When CaCu2Si2 [I4/mmm] is calculated with GGA-PBEsol, the density is 4.697 g/cc, the mean distance to the closest neighbouring atom is 2.510 Å, the lattice constant a is 4.014 Å, the lattice constant c is 9.799 Å and the mean distance d_avg of the 4 nearest atoms from the Cu site is 2.375 Å. Experimentally, it has a = 4.04, c = 10 Å. When Mg4HfSnO8 [C2/m] is calculated with r²SCAN, the density is 5.327 g/cc, the mean distance to the closest neighbouring atom is 2.021 Å, the lattice constant a is 10.64 Å, the cell length b is 6.058 Å, the lattice constant c is 6.234 Å and the cell angle beta (conventional cell) is 125.9 deg. When YTe [P63/mmc] is calculated with GGA-PBE, the density is 6.052 g/cc, the mean distance to the closest neighbouring atom is 3.103 Å, the lattice constant a is 4.244 Å, the lattice constant c is 7.618 Å and the shortest Y nearest-neighbor distance is 3.103 Å. We ran GGA-PBE on zinc-blende GaSb and found that its density is 5.297 g/cc, its mean distance to the closest neighbouring atom is 2.691 Å, its lattice constant a is 6.216 Å and its mean distance d_avg of the 4 nearest atoms from the Ga site is 2.691 Å. In experiments on it, the density is 5.614 g/cm³ (zincblende) and a = 6.095 Å (zincblende). We ran GGA-PBEsol on BaFCl [P4/nmm] and found that its density is 4.722 g/cc, its mean distance to the closest neighbouring atom is 2.803 Å, its lattice constant a is 4.341 Å, its lattice constant c is 7.159 Å and its mean distance d_avg of the 9 nearest atoms from the Cl site is 3.272 Å. Measurements on it find a density of 4.51 g/cm³ (tetragonal, 291 K) and a = 4.416, c = 7.248 Å (diffraction). When ScAl3N4 [P3m1] is calculated with GGA-PBEsol, the density is 3.325 g/cc, the mean distance to the closest neighbouring atom is 1.916 Å, the lattice constant a is 3.199 Å, the lattice constant c is 10.25 Å and the mean distance d_avg of the 4 nearest atoms from the Al site is 1.920 Å. We ran GGA-PBE on SnGePb8 [R3m] and found that its density is 7.478 g/cc, its mean distance to the closest neighbouring atom is 2.948 Å, its lattice constant a is 4.871 Å, its lattice constant c is 59.95 Å and its mean distance d_avg of the 4 nearest atoms from the Pb site is 3.007 Å. We ran GGA-PBEsol on RuO2 [Pa-3] and found that its density is 7.902 g/cc, its mean distance to the closest neighbouring atom is 1.973 Å, its lattice constant a is 4.818 Å and its shortest Ru nearest-neighbor distance is 1.973 Å. Experiment gives it a = 4.859 Å (time-of-flight neutron powder diffraction). Experiment gives RuO2 (tetragonal, P42/mnm) a density of 6970 kg/m³ (298 K). We ran GGA-PBE on Ge2BiIn3Se8 [C222] and found that its density is 5.969 g/cc, its mean distance to the closest neighbouring atom is 2.708 Å, its lattice constant a is 8.196 Å, its cell length b is 11.02 Å, its lattice constant c is 8.195 Å and its mean distance d_avg of the 6 nearest atoms from the In site is 2.827 Å. We ran r²SCAN on KBiHf2S6 [P4/mmm] and found that its density is 5.481 g/cc, its mean distance to the closest neighbouring atom is 2.647 Å, its lattice constant a is 4.984 Å, its lattice constant c is 9.723 Å and its mean distance d_avg of the 2 nearest atoms from the S site is 2.488 Å. When IrIn [Pm-3m] (+1% biaxial strain in the (001) plane) is calculated with GGA-PBE, the density is 14.79 g/cc, the mean distance to the closest neighbouring atom is 2.819 Å, the shortest Ir–neighbor distance in the first coordination shell is 2.819 Å, the longest center-to-vertex distance in the Ir coordination polyhedron is 2.819 Å and the strain perpendicular to the (001) plane is -2.126 %. When simple cubic Bi [Pm-3m] is calculated with GGA-PBEsol, the density is 10.38 g/cc, the mean distance to the closest neighbouring atom is 3.222 Å, the lattice constant a is 3.222 Å and the mean distance d_avg of the 6 nearest atoms from the Bi site is 3.222 Å. Experiment gives Bi (rhombohedral, R-3m) a density of 9.8 g/cm³ (298 K). When HfSnSi2O8 [I-4m2] is calculated with GGA-PBE, the density is 6.024 g/cc, the mean distance to the closest neighbouring atom is 1.724 Å, the lattice constant a is 6.621 Å, the lattice constant c is 6.054 Å and the mean distance d_avg of the 8 nearest atoms from the Sn site is 2.215 Å. We ran GGA-PBEsol on Sc3Ga2N5 [I4/mmm] and found that its density is 5.386 g/cc, its mean distance to the closest neighbouring atom is 2.165 Å, its lattice constant a is 3.112 Å, its lattice constant c is 21.93 Å and its mean distance d_avg of the 6 nearest atoms from the Ga site is 2.192 Å. When ZrSe2 [Pa-3] is calculated with PBE+D3(BJ), the density is 5.804 g/cc, the mean distance to the closest neighbouring atom is 2.697 Å, the lattice constant a is 6.582 Å and the shortest Zr nearest-neighbor distance is 2.697 Å. In the lab, ZrSe2 (P-3m1) shows a density of 5.47 g/cm³. When Rb2Sn2O3 [R-3m] is calculated with GGA-PBE, the density is 4.398 g/cc, the mean distance to the closest neighbouring atom is 2.380 Å, the lattice constant a is 6.238 Å, the lattice constant c is 15.34 Å and the mean distance d_avg of the 6 nearest atoms from the Rb site is 3.123 Å. Experiment gives Rb2Sn2O3 (R-3m) a = 6.086, c = 15.101 Å (diffraction). We ran PBE+D3(BJ) on Ga2SeS [Cm] and found that its density is 4.484 g/cc, its mean distance to the closest neighbouring atom is 2.398 Å, its lattice constant a is 15.82 Å, its cell length b is 3.698 Å, its lattice constant c is 11.65 Å and its cell angle beta (conventional cell) is 125.3 deg. We ran GGA-PBEsol on ScVGa2 [Pmmm] and found that its density is 6.287 g/cc, its mean distance to the closest neighbouring atom is 2.667 Å, its lattice constant a is 2.795 Å, its cell length b is 3.855 Å, its lattice constant c is 5.768 Å and its mean distance d_avg of the 12 nearest atoms from the V site is 2.752 Å. We ran r²SCAN on Sn2SiC [Cm] and found that its density is 5.224 g/cc, its mean distance to the closest neighbouring atom is 2.152 Å, its lattice constant a is 16.64 Å, its cell length b is 3.324 Å, its lattice constant c is 6.578 Å and its cell angle beta (conventional cell) is 104.2 deg. When TaGe [Cmmm] is calculated with r²SCAN, the density is 10.89 g/cc, the mean distance to the closest neighbouring atom is 2.594 Å, the lattice constant a is 2.965 Å, the cell length b is 5.028 Å, the lattice constant c is 5.189 Å and the mean distance d_avg of the 4 nearest atoms from the Ta site is 2.756 Å. We ran GGA-PBEsol on Hf4S7Se [R3m] and found that its density is 6.250 g/cc, its mean distance to the closest neighbouring atom is 2.544 Å, its lattice constant a is 7.280 Å, its lattice constant c is 17.67 Å and its mean distance d_avg of the 6 nearest atoms from the Hf site is 2.551 Å. We ran GGA-PBEsol on SrGeCO [R3m] and found that its density is 4.286 g/cc, its mean distance to the closest neighbouring atom is 2.090 Å, its lattice constant a is 3.647 Å, its lattice constant c is 19.00 Å and its mean distance d_avg of the 4 nearest atoms from the Sr site is 2.505 Å. We ran rev-vdW-DF2 on Co2PAsSe6 [Cm] and found that its density is 5.530 g/cc, its mean distance to the closest neighbouring atom is 2.332 Å, its lattice constant a is 6.225 Å, its cell length b is 10.77 Å, its lattice constant c is 6.510 Å and its cell angle beta (conventional cell) is 106.2 deg. We ran GGA-PBEsol on Li3As [P63/mmc] and found that its density is 2.533 g/cc, its mean distance to the closest neighbouring atom is 2.527 Å, its lattice constant a is 4.330 Å, its lattice constant c is 7.730 Å and its mean distance d_avg of the 11 nearest atoms from the As site is 2.684 Å. In the lab, it shows a density of 2.42 g/cm³ (hexagonal, calculated density) and a = 4.396, c = 7.826 Å (hexagonal). We ran GGA-PBEsol on SnCo3O4 [P3m1] and found that its density is 5.992 g/cc, its mean distance to the closest neighbouring atom is 1.940 Å, its lattice constant a is 3.148 Å, its lattice constant c is 11.61 Å and its mean distance d_avg of the 4 nearest atoms from the Co site is 1.907 Å. When Al3N2As [Imm2] is calculated with GGA-PBEsol, the density is 3.785 g/cc, the mean distance to the closest neighbouring atom is 1.995 Å, the lattice constant a is 3.265 Å, the cell length b is 10.30 Å, the lattice constant c is 4.797 Å and the avg. 1NN shell distance (Al site) is 1.926 Å. We ran PBE+D3(BJ) on Sn3VS8 [Pmm2] and found that its density is 4.488 g/cc, its mean distance to the closest neighbouring atom is 2.521 Å, its lattice constant a is 3.506 Å, its cell length b is 11.36 Å, its lattice constant c is 6.165 Å and its mean distance d_avg of the 6 nearest atoms from the Sn site is 2.621 Å. When HfSiC2 [P63mc] is calculated with GGA-PBE, the density is 7.144 g/cc, the mean distance to the closest neighbouring atom is 1.962 Å, the lattice constant a is 3.378 Å and the mean distance d_avg of the 4 nearest atoms from the Hf site is 2.136 Å. We ran GGA-PBEsol on MnP-type CoP and found that its density is 6.748 g/cc, its mean distance to the closest neighbouring atom is 2.180 Å, its lattice constant a is 5.005 Å, its cell length b is 3.232 Å, its lattice constant c is 5.471 Å and its mean distance d_avg of the 6 nearest atoms from the Co site is 2.268 Å. In the lab, it shows a density of 6.24 g/cm³ (MnP type) and a = 5.6 Å (oP8, on the paper's own axes). When BaCl2 [P-3m1] is calculated with PBE+D3(BJ), the density is 3.302 g/cc, the mean distance to the closest neighbouring atom is 3.079 Å, the lattice constant a is 4.770 Å and the shortest Ba nearest-neighbor distance is 3.079 Å. As measured, BaCl2 (α, Pnma) has a density of 3.86 g/cm³. We ran r²SCAN on NaCs3H4 [Pmmm] and found that its density is 3.148 g/cc, its mean distance to the closest neighbouring atom is 2.896 Å, its lattice constant a is 4.146 Å, its cell length b is 6.173 Å, its lattice constant c is 8.774 Å and its mean distance d_avg of the 6 nearest atoms from the Cs site is 3.118 Å. When Cs2AgTiF6 [Fm-3m] is calculated with GGA-PBE, the density is 4.778 g/cc, the mean distance to the closest neighbouring atom is 2.297 Å, the lattice constant a is 9.063 Å and the mean distance d_avg of the 12 nearest atoms from the Cs site is 3.215 Å.